Compound & Space group & System & Theory & Remark & Result & measured \\
\hline
AgNS$_2$ & Imm2, orthorhombic & - & r²SCAN+D3(BJ) & - & longest Ag–X distance (X = first-shell neighbor) 2.135 angstrom & - \\
CdZn$_3$S$_2$Te$_2$ & Cmm2, orthorhombic & Cmm2 ordering & PBE+D3(BJ) & - & average volume per atom 25 Å3/atom & - \\
LiCu$_3$O$_2$ & R-3m, rhombohedral & - & DFT (LDA) & - & average volume per atom 12 Å3/atom & - \\
delafossite CuRhO$_2$ & - & - & DFT-PBE & - & minimum optical phonon frequency ω$_{min}$ at the Γ point (imaginary modes negative) 129.8 1/cm & - \\
PbSi$_5$C$_3$Ge$_3$ & P3m1, trigonal & under 4 GPa pressure & rev-vdW-DF2 & doubtful & DOS within ~0.4 eV of E$_F$ 0.278 states/eV per atom & - \\
Ag$_2$Li$_2$Cl$_3$Br & Pmm2, orthorhombic & - & DFT-PBE & - & ΔE$_f$ -1.1 eV per atom & - \\
Ge$_2$Si$_5$C$_5$ & Cm, monoclinic & - & RPBE & doubtful: it includes the strain energy of another functional's geometry & ΔE$_f$ 0.6 eV per atom & - \\
Zn$_2$Mn$_2$N & Cmmm, orthorhombic & - & AM05 & doubtful: it includes the strain energy of another functional's geometry & ΔE$_f$ 0.3 eV per atom & - \\
MnFe$_2$Ni$_9$ & P-3m1, trigonal & uniaxially strained by +3% along [11-20], zero transverse strain & PET-OMat-S (machine-learned potential) & - & total energy per atom referenced to zero strain 9.510 meV per atom; uniaxial stress (+ tensile, − compressive) 8.745 GPa & - \\
Sr2ZrTiO6 & Fm-3m & - & DFT-PBEsol & - & average volume per atom 13 Å3/atom & - \\
TiNbCrN$_3$ & P3m1, trigonal & - & DFT-PBEsol & - & ΔE$_f$ -1.2 eV per atom & - \\
ilmenite-type potassium metaantimonate & - & [0001]–[11-20] shear strain: +4.5% & DFT-PBE & doubtful & harmonic average of the effective mass of holes over crystal directions 3.992 m₀ & - \\
Ba2OS & R-3m & +2% biaxial strain in the (0001) plane & HSE06@PBE & - & calculated E$_g$^dir 3.292 eV & - \\
ScBi$_2$AlO$_6$ & P-6m2, hexagonal & - & MACE-MPA-0+D3(BJ) (machine-learned potential) & - & average volume per atom 14 Å3/atom & - \\
MgZnSe2 & R-3m & +2% uniaxial strain along [0001], other dimensions held & DFT-PBEsol & - & minimum optical phonon frequency ω$_{min}$ at the Γ point (imaginary modes negative) 47.33 1/cm & - \\
fluorite-type barium dichloride & - & - & HSE06@PBE & - & calculated band gap E$_g$ 6.7 eV & - \\
wurtzite aluminium nitride & - & biaxial ε$_∥$ = +2%, (0001) plane & MEAM (force field) & - & total energy per atom referenced to zero strain 8.400 meV per atom; average in-plane normal stress (+ tensile, − compressive) 5.885 GPa & - \\
diantimony trioxide & P-3m1, trigonal & under 3 GPa pressure & PBE+D3(BJ) & - & average volume per atom 14 Å3/atom & Sb2O3 (Fd-3m) at ambient pressure: volume 17.10 Å³/atom (diffraction) \\
Li6TeO6 & R-3 & - & GLLB-SC & doubtful & harmonic average of the effective mass of holes over crystal directions 6.099 m₀ & - \\
Co$_2$NiGe$_6$ & P-3m1, trigonal & - & DFT (LDA) & - & ρ 7.881 g/cm3; ⟨d$_{NN}$⟩ 2.384 angstrom; lattice parameter a 3.944 angstrom; unit cell dimension c 9.579 angstrom; average Ge-site bond length (first coordination sphere) 2.532 angstrom & - \\
Ge$_3$SiO$_8$ & P2/m, monoclinic & biaxial ε$_∥$ = -1%, (100) plane & DFT (r2SCAN) & - & longest Si–X distance (X = first-shell neighbor) 1.804 angstrom; (100) out-of-plane strain 1.032 % & - \\
HfNb$_2$O$_6$ & P-3m1, trigonal & - & MACE-MPA-0 (machine-learned potential) & - & minimum optical phonon frequency ω$_{min}$ at the Γ point (imaginary modes negative) 78.60 1/cm & - \\
hexagonal molybdenum monophosphide & - & uniaxially strained by +0.8% along [0001] & PET-OMAD-S (machine-learned potential) & - & average volume per atom 14 Å3/atom & unstrained MoP (P-6m2): volume 14.35 Å³/atom (diffraction) \\
SrMnF4 & I4/mcm & on the lattice of CaMnF4 & DFT-PBE & - & ⟨d$_{NN}$⟩ 2.119 angstrom; ⟨d⟩ from the Sr site to its 8 NNs 2.415 angstrom & - \\